## InGa2N3 (P3m1), Si substituting for Ga (site 1 of 4), 1 in 12
PBEsol results
lattice parameter along the a axis: 3.285 Å
unit cell dimension c: 16.25 Å
average distance from the impurity site to the 4 nearest atoms: 1.807 Å
volumetric strain based on volume per atom: -0.249 %

## Bi2Pt2GdLa (P-4m2)
r2SCAN results
highest Gamma-point phonon wavenumber of the calculated cell: 150.3 cm^-1
max. atomic spin moment m_s: 7.048 μB
alloy formation enthalpy from the F-43m parent compounds GdPtBi and LaPtBi: 7.174 meV per atom

## cotunnite-type CaH2 (Pnma), (010) surface, 7.1 Å film
MACE-MPA-0 (machine-learned potential) results
γ_surf: 0.67 J m⁻²

## fcc Ni(001) slab, 10.4 Å film
PBE results
remark: doubtful: it includes the strain energy of another functional's geometry
γ_surf: 2.26 J m⁻²
measured: Ni (fcc, Fm-3m): mean surface energy = 2.27 J/m² (best value, extrapolated to 0 K)

## Zn2MgO3 (R3)
PBEsol results
volume per atom: 11.8 Å3/atom

## Pb3SnSSe2Te (Pmmm)
PET-OMat-S (machine-learned potential) results
bulk elastic modulus: 46 GPa

## ZnGaInO4(11-20) slab (R3m), 8.4 Å film
r²SCAN+rVV10 results
theoretical minimum direct energy gap: 2.031 eV
measured: bulk ZnGaInO4 (R-3m): band gap = 3.27 eV (powder, optical gap)

## Bi2MgO6 (Pmn2_1)
MACE-MPA-0 (machine-learned potential) results
volume per atom: 14.0 Å3/atom